Computed values

Within HSE06+D3, BaFeF4 in Cmc21 is found to have a calculated smallest valence-to-conduction band separation at the same k-point of 4.01 eV.

Gd5Si3 in P63/mcm was studied in BEEF-vdW, with its ensemble's spread, where its ΔHf equals -0.65 eV atom⁻¹.

Tm2S3 in Ia-3 (structure relaxed at the r²SCAN level) was studied in an optimally tuned hybrid (remark: 4f levels left out), where its calculated electronic band gap equals 3.80 eV. Measurements on Tm2S3 (cubic) find a band gap of 2.43 eV.

Within rev-vdW-DF2, tetragonal GdC2 is found to have a length of lattice vector a of 3.707 Å and a cell parameter along the c axis of 6.258 Å. Measurements on it find a = 3.718, c = 6.275 Å (diffraction).

Within HSE06, spinel CdCr2S4 in Fd-3m is found to have a ΔHf of -1.01 eV atom⁻¹.

KLuW2O8 in C2/c was studied in r²SCAN, harmonic (remark: without LO-TO splitting), where its highest Γ-point phonon frequency equals 941 1/cm.

Within revPBE+D3, rock-salt KI is found to have a maximum phonon frequency at Γ with the non-analytical term correction of 140 1/cm and a wavenumber of the LO mode at the zone centre of 140 1/cm. When it is measured, the zone-centre LO phonon is 141 cm⁻¹ (rock salt).

Within HSE06, T′-phase Nd2CuO4 (using the r²SCAN-D3 relaxed structure) (remark: on the structure from r²SCAN+D3) is found to have a clamped-ion dielectric permittivity ε(∞) of 4.72.